Simulation summary

We ran HSEsol on CuNiV2O7 (Cc) and found that its volume is 12.9 Å³ per atom.
When Pt2Ta (#139) is calculated with PET-OMat-S (machine-learned potential), the volume is 16.4 Å³ per atom. Measurements on Pt2Ta (Cmcm) find a volume of 15.90 Å³/atom (diffraction).
We ran MACE-MPA-0 (machine-learned potential) on AlAu2 (#62) and found that its volume is 17.0 Å³ per atom.
When D019 Ir3W is calculated with optB88-vdW, the volume is 14.7 Å³ per atom. Measurements on Ir3W (P63/mmc) find a volume of 14.35 Å³/atom (diffraction).
We ran GGA-PBEsol on HfCs2Cl4Br2 (#12) and found that its volume is 31.8 Å³ per atom.
When AgSbS2 (P2/c) is calculated with MACE-MPA-0 (machine-learned potential), the volume is 23.1 Å³ per atom. When AgSbS2 (C2/c) is measured, the volume is 23.17 Å³/atom (diffraction).
We ran r²SCAN on Ni5CuAl4 (P4/mmm) and found that its volume is 11.6 Å³ per atom.
We ran PET-OMAD-S (machine-learned potential) on Sr2CdSb2 (Cmc21) and found that its volume is 32.6 Å³ per atom.
We ran SevenNet-0 (machine-learned potential) on V3C (#62) and found that its volume is 11.1 Å³ per atom.
We ran GGA-PBEsol on Sn6Se4S (C2) and found that its volume is 25.6 Å³ per atom.
We ran PET-MAD-S 1.6 (machine-learned potential) on AlGa3InP5 (#44) and found that its volume is 21.3 Å³ per atom.
We ran PET-OMat-S (machine-learned potential) on B20 PtAl (P213) and found that its volume is 14.8 Å³ per atom.
We ran LDA on NpH2 (Fm-3m) (remark: not the ground state) and found that its volume is 11.0 Å³ per atom.
We ran r²SCAN on TiMgLi2O4 (#119) and found that its volume is 8.9 Å³ per atom.
When Cd2SeTe (#129) is calculated with GGA-PBEsol, the volume is 24.8 Å³ per atom.